Simulation summary

LiVCl4 in P-1
functional: r2SCAN+U+rVV10
in-plane electron mass: 13 m₀
m$_{e}$* (DOS): 17 m₀
electron effective density of states (Nc) at 300 K: 1.8e+21 per cm³
energy offset of the next same-spin conduction band: 1.17 eV
effective mass of a hole (m*$_{h}$): 4.3 m₀
in-plane hole effective mass: 3.7 m₀

orthorhombic C$_{3}$H$_{10}$Cl$_{2}$N$_{2}$Pd in Pbcm, #57
functional: r2SCAN+rVV10
hole eff. mass (b direction): 0.52 m₀
m*$_{h}$,a: 33 m₀

CsCr2ZrO8 in P-3m1
functional: r2SCAN+U
atomic volume: 18.8 Å³/atom

tetragonal Mg$_{4}$Zr$_{3}$ in I4/mmm, #139
functional: r²SCAN
remark: metallic, and in good metals electrons carry most of the heat
Pugh ratio (K/G): 1.79
speed of longitudinal sound waves: 5.18 km/s
shear sound velocity: 2.93 km/s
v$_{m}$: 3.26 km/s
Debye characteristic temperature: 344 K
minimum lattice thermal conductivity κ$_{min}$: 0.77 W/(m K)

hexagonal DyInZn in P6$_{3}$/mmc, #194
functional: r²SCAN
In quadrupolar coupling constant C$_{Q}$ (absolute value): 151 MHz
In NQR frequency ν$_{NQR}$ (highest line): 25.1 MHz

monoclinic CH$_{3}$N$_{4}$NaO$_{2}$ in P2$_{1}$/c, #14
functional: r2SCAN+rVV10
electron effective mass along a direction 18° from [101]: 2.9 m₀
effective electron mass at 24° to the a direction: 40 m₀

orthorhombic Na$_{2}$O$_{4}$Se in Fddd, #70
functional: r2SCAN shifted to the HSE06 gap
refractive index in the long-wavelength limit: 1.60
high-frequency relative permittivity: 2.54
refractive index n (λ = 589 nm): 1.61
birefringence in the long-wavelength limit: 0.035
Δn at 589 nm: 0.037
constringence: 55
lab value: refractive index 1.506 (powder, at 589 nm, least principal value, grain immersion)

triclinic Ge$_{7}$Si$_{9}$ in P1, #1
functional: r²SCAN
calculated bandgap energy: 0.73 eV

cubic CaSr$_{3}$ in Pm$\bar{3}$m, #221
functional: r²SCAN
L* value: 89
redness (a*): -4
CIELAB b*: 12
CIELAB chroma: 13

monoclinic AtH$_{4}$Rb$_{5}$ in C2/m, #12
functional: HSE06
calculated minimum vertical gap between the valence and conduction bands: 3.91 eV
calculated band gap including spin-orbit coupling: 3.62 eV
calculated minimum vertical band gap in the presence of SOC: 3.70 eV

monoclinic GeN$_{4}$Sr$_{4}$ in P2$_{1}$/c, #14
functional: r²SCAN
formation energy from the elements: -0.79 eV atom⁻¹

orthorhombic Au$_{5}$Sn in Cmmm, #65
functional: r²SCAN
Au 5d partial density of states at the Fermi level per eV per Au atom: 0.084
Sn 5s partial density of states at the Fermi level per eV per Sn atom: 0.12
Sn 5p partial density of states at the Fermi level per eV per Sn atom: 0.47

orthorhombic AlCdCsF$_{6}$ in Imma, #74
functional: r²SCAN
hole eff. mass (b direction): 1.3 m₀
m*$_{h}$,a: 10 m₀
hole effective mass along c: 27 m₀

tetragonal MgS$_{5}$Sc$_{4}$ in I4/m, #87
functional: r²SCAN
shear modulus μ: 58.2 GPa
Young's modulus: 146 GPa
Poisson's ratio (μ): 0.26
ρ$_{calc}$: 3.42 g cm⁻³
inverse volume compressibility: 100 GPa
universal anisotropy index A^U: 0.72

monoclinic C$_{17}$H$_{15}$N$_{2}$O$_{2}$ in Cc, #9
functional: HSE06
calculated bandgap energy: 1.91 eV

La2PdIn3 in Pmm2
functional: r²SCAN
energy width ΔE of the hyperbolic window: 0.00 eV
average interband ε₂ between 800 and 2500 nm: 27

tetragonal Ir$_{2}$La$_{2}$P$_{3}$Pt$_{2}$ in I$\bar{4}$m2, #119
functional: r²SCAN
real part ε$_{1}$ of the complex permittivity for 633 nm light: 6.3
imaginary part of the dielectric constant at a wavelength of 633 nm: 15

orthorhombic GaLiO$_{4}$Sn in Imma, #74
functional: r2SCAN shifted to the HSE06 gap
E$_{onset}$ (direct absorption, α = 1/μm): 5.02 eV
calculated absorption onset relative to the band gap: 0.50 eV
E$_{onset}$ (direct absorption, α = 10/μm): 5.50 eV
direct absorption coefficient at 589 nm: 0.00 per μm
maximum theoretical PV efficiency for a 0.5-micrometer-thick absorber (direct absorption only): 0.0 %

triclinic As$_{2}$CsH$_{2}$O$_{8}$Sc in P$\bar{1}$, #2
functional: r²SCAN
m$_{e}$* (DOS): 0.56 m₀
electron effective density of states (Nc) at 300 K: 1.1e+19 per cm³
energy offset of the second conduction band from the first: 0.61 eV
effective mass of a hole (m*$_{h}$): 31 m₀
m$_{h}$* (DOS): 18 m₀
valence band effective density of states N$_{v}$ at 300 K: 2e+21 per cm³

(NO2)BF4 in P21/c
functional: r2SCAN+rVV10
elastic stiffness constant C$_{11}$: 40.5 GPa
elastic stiffness constant C$_{12}$: 9.8 GPa
elastic stiffness constant C$_{13}$: 25.4 GPa
elastic stiffness constant C$_{22}$: 37.0 GPa
elastic stiffness constant C$_{23}$: 11.3 GPa
elastic stiffness constant C$_{33}$: 33.3 GPa

monoclinic Cl$_{6}$LaTl$_{3}$ in P2$_{1}$/c, #14
functional: HSE06
calculated bandgap energy: 4.81 eV

CuSnAs in P3m1
functional: r²SCAN
reflectance at a wavelength of 450 nm: 62 %
reflectance at a wavelength of 550 nm: 63 %
reflectance at a wavelength of 633 nm: 66 %
reflectance at a wavelength of 650 nm: 66 %

tetragonal HfInZr$_{2}$ in P4/mmm, #123
functional: r²SCAN
reflectance at a wavelength of 450 nm: 54 %
reflectance at a wavelength of 550 nm: 55 %
reflectance at a wavelength of 633 nm: 59 %
reflectance at a wavelength of 650 nm: 59 %

cubic Mg$_{2}$Sr in Fd$\bar{3}$m, #227
functional: r²SCAN
bulk modulus B: 27 GPa

tetragonal HfMg$_{2}$Sc in P4mm, #99
functional: r²SCAN
shear modulus μ: 43.7 GPa
Young's modulus: 105 GPa
Poisson's ratio (μ): 0.20
ρ$_{calc}$: 4.97 g cm⁻³
inverse volume compressibility: 58.2 GPa
universal anisotropy index A^U: 1.3

orthorhombic C$_{2}$CuZr$_{4}$ in Cmcm, #63
functional: r²SCAN
Zr 4d partial density of states at the Fermi level per eV per Zr atom: 0.78
Cu 3d partial density of states at the Fermi level per eV per Cu atom: 0.19
C 2p partial density of states at the Fermi level per eV per C atom: 0.11

trigonal CsNaP$_{2}$Zn$_{2}$ in P$\bar{3}$m1, #164
functional: r²SCAN
shear modulus μ: 29.0 GPa
Young's modulus: 70.7 GPa
Poisson's ratio (μ): 0.22
ρ$_{calc}$: 4.03 g cm⁻³
inverse volume compressibility: 37.1 GPa
universal anisotropy index A^U: 1.6

tetragonal PdSiTi$_{4}$ in P4/mcc, #124
functional: r²SCAN
real part ε$_{1}$ of the complex permittivity for 633 nm light: -2.3
imaginary part of the dielectric constant at a wavelength of 633 nm: 19

Y3MnGa3 in C2/m
functional: r²SCAN
electric field gradient (EFG) V$_{zz}$ at manganese nuclei: -2.27 ×10²¹ V/m²
η of the EFG at Mn: 0.94
Mn quadrupolar coupling constant C$_{Q}$ (absolute value): 18.1 MHz
Mn NQR frequency ν$_{NQR}$ (highest line): 4.83 MHz

half-Heusler PbPdZr in F$\bar{4}$3m, #216
functional: r2SCAN shifted to the HSE06 gap + spin-orbit coupling
direct absorption coefficient at 589 nm: 45 per μm
maximum theoretical PV efficiency for a 0.5-micrometer-thick absorber (direct absorption only): 8.9 %

orthorhombic Ga$_{2}$Nb$_{5}$Sn in Fmmm, #69
functional: r²SCAN
plasma frequency: 2.92 eV
√⟨v_F²⟩: 2.91 ×10⁵ m/s
electrical resistivity times electron MFP: 18.6 ×10⁻¹⁶ Ω m²
lowest Drude plasma frequency: 2.31 eV
ω$_{p}$,max: 3.77 eV
product of bulk resistivity and mean free path (ρ$_{0λ}$) along the optimal axis: 13.2 ×10⁻¹⁶ Ω m²

monoclinic AgInTe$_{3}$Zr in P2$_{1}$/m, #11
functional: r2SCAN+rVV10
4d orbital population per Ag atom (occupied states): 9.8
VBM-referenced center of mass of the occupied Ag 4d partial DOS: -5.19 eV
5s orbital population per In atom (occupied states): 1.8
VBM-referenced center of mass of the occupied In 5s partial DOS: -4.02 eV
5p orbital population per In atom (occupied states): 1.2
4d orbital population per Zr atom (occupied states): 2.9